First-principles data

According to r2SCAN0, chalcopyrite cadmium germanium diphosphide in I4̄2d, No. 122 has a formation energy of -0.20 eV/atom. Experiment gives it a formation enthalpy of -97.2 kJ/mol.
According to r2SCAN0, Li₂SO₄·H₂O in P2₁, No. 4 has a volume of 10.1 Å³/atom. As measured, it has a volume of 10.33 Å³/atom (diffraction).
At the r2SCAN+D4 level, UO₂ (uranium(IV) oxide) in Fm3̄m, No. 225 (remark: in its own antiferromagnetic order) shows a net magnetic moment of 0.00 μB/atom.
According to r2SCAN+D4, InGdBa₂Se₅ in Cmc2₁, No. 36 has a formation energy of -1.92 eV/atom.
At the SCAN level, chalcopyrite copper gallium selenide shows a lattice constant a of 5.593 Å and a lattice constant c of 11.096 Å. In experiments on it, a = 5.618, c = 11.01 Å (chalcopyrite, 298 K).
According to hybrid DFT (HSE06), CeB₄ (cerium tetraboride) in P4/mbm, No. 127 has a volume of 10.8 Å³/atom. When it is measured, the volume is 10.64 Å³/atom (diffraction).
At the DFT (r2SCAN) level, NaCl-type strontium sulphide shows a static dielectric constant of 10.5. Experimentally, it has a static permittivity of 9.4.
At the G0W0@PBE level, In₃Ru in P4₂/mnm, No. 136 (geometry optimized with r2SCAN) shows a calculated least direct gap of 0.83 eV.
According to LAK, spinel cobalt(II) chromite in Fd3̄m, No. 227 has a spin moment of Co of 2.48 μB and a spin moment of Cr of 2.47 μB.
According to PBE+D3, LuMnO₃ (lutetium manganite) in P6₃cm, No. 185 has a volume of 11.9 Å³/atom. Experimentally, it has a volume of 11.96 Å³/atom (293 K, diffraction).
At the r2SCAN0 level, magnetoplumbite-type barium ferrite shows a calculated least direct gap of 4.53 eV.
According to G0W0@r2SCAN+U, alpha-trimanganese tetroxide (r2SCAN+U relaxed structure) has a calculated least direct gap of 2.61 eV.